compound	space group	functional	remark	formation energy [eV/atom]	expt.
Ag1 C1 N1 O1	P2<sub>1</sub>/m	rVV10	-	-0.3	formation enthalpy -95.4 kJ/mol (compiled standard thermodynamic table)
γ-InSe	R3m	PBEsol+D3	-	-0.5	formation enthalpy -118 kJ/mol (at 298 K)
Nb5 Se4	I4/m	DFT (LDA)	doubtful: it includes the strain energy of another functional's geometry	-0.8	-
Al1 As2 Ga3 In2 P4	C2	optB88-vdW	doubtful: it includes the strain energy of another functional's geometry	-0.4	-
Mo2As3	C2/m	DFT-HSE06	doubtful: it includes the strain energy of another functional's geometry	-0.3	-
Sr5N2Se2	C2/m	r2SCAN+D4	-	-1.4	-
Rh5NiAl4	P4/mmm	DFT-r2SCAN	-	-0.9	-
Ba1 Pb2	Pnma	PET-MAD-S 1.6 (machine-learned potential)	-	-0.6	-
MgO2	Pa-3	DFT-PBEsol	-	-1.8	formation enthalpy -148.9 kcal/mol (298 K)
Cr1 Ge1 O4	I4<sub>1</sub>md	N12	doubtful: it includes the strain energy of another functional's geometry	-1.7	-
Mo2 Se3 Te3 Ti1	Cm	rev-vdW-DF2	-	-0.6	-
WReS3Se	Cm	rVV10	-	-0.5	-
Bi3 Sb1 Y4	P2/c	DFT (LDA)	doubtful: it includes the strain energy of another functional's geometry	-1.1	-
K2UO4	I4/mmm	DFT-r2SCAN	-	-2.9	formation enthalpy -451.39 kcal/mol (298 K, solution-reaction calorimetry)
SrLa4Se5	I4/mmm	r2SCAN+rVV10+SOC	doubtful: it includes the strain energy of another functional's geometry	-2.3	-
YSc2Pd4In	R-3m	MACE-MPA-0 (machine-learned potential)	-	-0.8	-